compound; space group; case; functional; remark; result; experiment
SrO4Cl2; Ccce; free-standing 2D crystal, 1 ML; HSE06+D3; -; "average distance from each atom to its closest neighbor 1.702 Å; vertical height h between the lowest and highest atoms 4.419 Å; length of lattice vector a 5.941 Å"; -
IrCaO4; C2/c; -; DFT (r2SCAN); -; magnetization M 0.17 μB/atom; -
Al8GaIn3As12; Cm; -; DFT (r2SCAN); doubtful; me* 0.11 m_0; -
PdTe4; P-1; neutral H interstitial, 30-atom cell; DFT-LDA; -; average DOS within approximately ±0.4 eV of the Fermi level 0.527 states/eV per atom; -
thortveitite-type Lu2Si2O7; -; H_O defect (site 3 of 3), substitution level 1/28; DFT (r2SCAN); -; ΔE_sub 6.95 eV; -
Zn2NiPd3 (010); Cmmm; slab thickness = 12.7 Å; HISS; doubtful; E_vac − EF 4.52 eV; -
Ge5Si; P2_1; N_Ge defect (site 2 of 5), substitution level 1/20; PET-MAD-S 1.6 (machine-learned potential); -; ΔE_sub 1.30 eV; -
LaSeF (11-20); P6_3/mmc; slab thickness = 6.3 Å; DFT (PBEsol); -; valence band maximum below the vacuum level 4.62 eV; -
Y2InSn2; P4/mbm; (100) surface, 11.6 Å film; hybrid DFT (HSE06); doubtful; average DOS within approximately ±0.2 eV of the Fermi level 0.354 states/eV per atom; -
CoTcCl6; P-31m; neutral Tc interstitial, 24-atom cell, from the pure elements; rVV10; -; energy of formation 1.05 eV; -
hcp Ca (0001); -; slab thickness = 16.0 Å; r2SCAN+D4; -; E_vac − EF 3.11 eV; Ca (Fm-3m): work function = 2.87 eV
rhombohedral SnCdO3; -; Sc_Sn defect, substitution level 1/8; BLYP; doubtful: it includes the strain energy of another functional's geometry; ΔE_sub -3.97 eV; -
UPtAl; P-62m; Cd substituting for Al, 1 in 9; rVV10; -; "average DOS within approximately ±0.4 eV of the Fermi level 1.621 states/eV per atom; electron spin polarization in an energy window around EF 60.38 %; total magnetic moment per cell 18.02 μ_B; maximum site-projected spin moment 1.813 μ_B"; -
Ir2CaB2 (010); Fddd; slab thickness = 9.2 Å; DFT-LDA; -; E_vac − EF 4.71 eV; -
Sn3Ca9O2; P-3m1; Ga_Sn defect (site 2 of 2), substitution level 1/6; DFT (r2SCAN); -; "total magnetic moment per cell 1 μ_B; maximum site-projected spin moment 0.109 μ_B"; -
Ga3AlNPAs2; Cm; -; PET-MAD-S 1.6 (machine-learned potential); -; ΔHf -0.45 eV per atom; -
AlCu2Ni (11-20); R3m; slab thickness = 7.9 Å; DFT-LDA; -; calculated band gap 0.00 eV; -
Bi3SbTe2 (010); C2/c; slab thickness = 7.0 Å; hybrid DFT (HSE06); doubtful: it includes the strain energy of another functional's geometry; surface formation energy 0.31 J/m^2; -
BaBi2As; C2/m; -; revTPSS; -; calculated band gap 0.00 eV; -
Ba2Mg2As2O; I4/mmm; -; M06-SX; -; calculated band gap 0.95 eV; -
ZrCaO3; Cmcm; -; hybrid DFT (HSE06); -; "length of lattice vector a 3.170 Å; b-axis lattice constant 10.41 Å; lattice constant c 7.646 Å; ρ_calc 4.721 g cm⁻³; average distance from each atom to its closest neighbor 2.138 Å; minimum interatomic distance 2.085 Å"; ZrCaO3 (perovskite type, Pnma): density = 4.621 g/cm³ (X-ray cell volume)
Ga3MgCa4; P4/mmm; Al_Ga defect (site 1 of 3), substitution level 1/12; HISS; -; average DOS within approximately ±0.4 eV of the Fermi level 0.361 states/eV per atom; -
Cu6AgIr; P4/mmm; v_Cu^× defect (next to 4 Ag and 8 Cu), supercell of 32 atoms; r2SCAN+SOC; -; average DOS within approximately ±0.4 eV of the Fermi level 0.571 states/eV per atom; -
RhCsSe2; P-3m1; -; vdW-DF2; without LO-TO splitting; maximum zone-center phonon frequency (no LO-TO splitting) 198 1/cm; -
Mo3NbS7Se; Pm; Mo_i^× defect, supercell of 24 atoms; r2SCAN+D3(BJ); doubtful: the cells may differ in a second way, such as a distortion that only some of them made, so their differences needn't come from the stated change; average DOS within approximately ±0.4 eV of the Fermi level 0.208 states/eV per atom; -
InPd (001); P2_13; slab thickness = 5.2 Å; DFT (PBEsol); doubtful; average DOS within approximately ±0.2 eV of the Fermi level 0.548 states/eV per atom; -
CdYCsBr6; P312; -; PET-OMAD-S (machine-learned potential); -; bulk modulus B0 14 GPa; -
UCs2O4 (100); I4/mmm; slab thickness = 6.6 Å; hybrid DFT (HSE06); -; electron affinity χ 1.46 eV; -
Ag2AuPt (110); Pmm2; slab thickness = 4.6 Å; DFT (r2SCAN); -; "average distance from each atom to its closest neighbor 2.793 Å; film thickness measured between the outermost atomic centers 2.488 Å; minimum interatomic distance 2.626 Å"; -
La2MgGe2; P4/mbm; v_Ge^× defect, supercell of 30 atoms; DFT-LDA; -; average DOS within approximately ±0.4 eV of the Fermi level 0.468 states/eV per atom; -
Na2BaSiSe4; I-42m; neutral Se-on-Na antisite, 32-atom cell, from the pure elements; hybrid DFT (HSE06); doubtful: it includes the strain energy of another functional's geometry; energy of formation 4.03 eV; -
Al2Au8Y (110); C2/m; slab thickness = 12.1 Å; DFT (r2SCAN); -; "average distance from each atom to its closest neighbor 2.623 Å; film thickness measured between the outermost atomic centers 11.24 Å; minimum interatomic distance 2.485 Å"; -